Calculated properties

* Ba2BiSbO6 (C2/m), W on Sb's site, in the growth that favours it most: r²SCAN with HSE06 band edges (remark: further charges may be stable) formation energy with Fermi level in mid gap 0.38 eV
* rhombohedral Ge3As2Te6 (R-3m), hole carriers: r²SCAN + spin-orbit coupling (remark: The undoped crystal's own electrons and holes change the coefficient by 10 μV/K or more up to 10¹⁸ per cm³ at 300 K, up to 10¹⁹ at 600 K and up to 10²⁰ at 900 K, and the second set's often at heavier doping and lower temperature too. Those values hang on the gap, and on giving electrons and holes the same relaxation time. r2SCAN usually makes a gap too narrow) highest power factor over relaxation time (300 K) 31 ×10¹⁰ W/(m K² s), highest power factor over relaxation time (600 K) 68 ×10¹⁰ W/(m K² s), highest power factor over relaxation time (900 K) 88 ×10¹⁰ W/(m K² s)
* orthorhombic Sr2Pd2Pt (Immm): r²SCAN field gradient Vzz (Pt) 19.2 ×10²¹ V/m², field gradient's asymmetry (Pt) 0.71
* hexagonal zirconium trichloride (P63/mcm): revPBE+D3 volume 25.5 Å³ per atom [experiment: ZrCl3 (C2/m): volume 40.84 Å³/atom (diffraction)]
* Ag3AuSe3 (P-1), 197Au Mössbauer spectrum: r²SCAN quadrupole splitting (Au) -3.73 mm/s, field gradient Vzz (Au) -34.0 ×10²¹ V/m², field gradient's asymmetry (Au) 0.45
* rhombohedral ordered BaZr0.5Ti0.5S3 (R-3m): HSE06 + spin-orbit coupling undoped carriers of each sign (300 K) 3.1e+13 per cm³
* cubic SrPt4In (F-43m): r²SCAN field gradient Vzz (Pt) -26.3 ×10²¹ V/m², field gradient's asymmetry (Pt) 0.00
* monoclinic Ag2Au2In (C2/c), gold-197 Mössbauer spectra: r²SCAN quadrupole splitting (Au) -0.60 mm/s, field gradient Vzz (Au) -4.97 ×10²¹ V/m², field gradient's asymmetry (Au) 0.95
* alpha-yttrium dicarbide, 300 K: r²SCAN (remark: metallic, and in good metals electrons carry most of the heat; the lattice part leaves out scattering by electrons, so may be too high) electronic thermal conductivity by Wiedemann Franz at 300 K 51 W/(m K), lattice thermal conductivity 44 W/(m K), isotopically pure lattice thermal conductivity 44 W/(m K), lattice thermal conductivity in 100 nm grains 23 W/(m K), lattice thermal diffusivity 20 mm²/s, heat capacity weighted anharmonic linewidth percent of frequency 0.71
* trigonal TaCo3Ga2 (P-3m1): r²SCAN + spin-orbit coupling magnetic anisotropy constant -0.22 MJ/m³, magnetic anisotropy energy -0.034 meV per magnetic atom
* hexagonal Sc4GaSiN2 (P-6m2): r²SCAN daylight through a 10 nm film 31 %
* trigonal Eu2MgH6 (P-3m1): r²SCAN + spin-orbit coupling magnetic anisotropy constant 0.66 MJ/m³, magnetic anisotropy energy 0.21 meV per magnetic atom